DFT results

chalcopyrite magnesium silicon nitride; HSE06@PBE; calculated band gap Eg 4.8 eV; vs experiment: MgSiN2 (Pna21): band gap 5.6 eV (X-ray emission and absorption)
pyrite-type palladium diselenide, neutral Va_Se, 24-atom cell; PBE; electronic density of states near the Fermi level (within about 0.4 eV) 0.605 states/eV per atom
NaI (space group Fm-3m), (110) surface, 4.5 Å film; HSE06; calculated band gap Eg 4.4 eV; vs experiment: bulk NaI (Fm-3m): band gap 5.9 eV (at an uncertain temperature)
β-gallium sesquioxide (space group C2/m), (100) slab, 6.0 Å film; PBE0@PBE; ionisation energy 8.8 eV
Mo1 Se1 Te1 (space group P6₃mc), two-dimensional structure, 1 layer; HSEsol; calculated band gap Eg 1.9 eV
Al1 Br1 Ga1 P1, two-dimensional structure; PBEsol; ionisation energy 5.4 eV
S8 Sn3 Zr1 (space group C2/m), Sb_S (site 3 of 4), 12.5% Sb; HSE06; calculated energy separation between the highest filled and lowest empty states 0.000 eV
Pd1 S1 Se1 (space group P2₁/c), neutral Pd_Se, 24-atom cell, from the pure elements; optB88-vdW; E_form 1.0 eV
NiCo2Si6 (space group P-3m1); r²SCAN; cell volume per atom 13 A^3/atom
Ge4Se3Te (space group Cmc21), sheet, 1 layer; rev-vdW-DF2; EA 3.6 eV
As2 Sb2 Zn4 Zr1 (space group P4/mmm); PBEsol; electronic density of states near the Fermi level (within about 0.4 eV) 0.302 states/eV per atom
Ba2 O6 Sn1 Zr1 (space group P4/mmm), Sc_Ba, 1 in 6; r²SCAN (remark: doubtful: it includes the strain energy of another functional's geometry); ΔE_sub 2.3 eV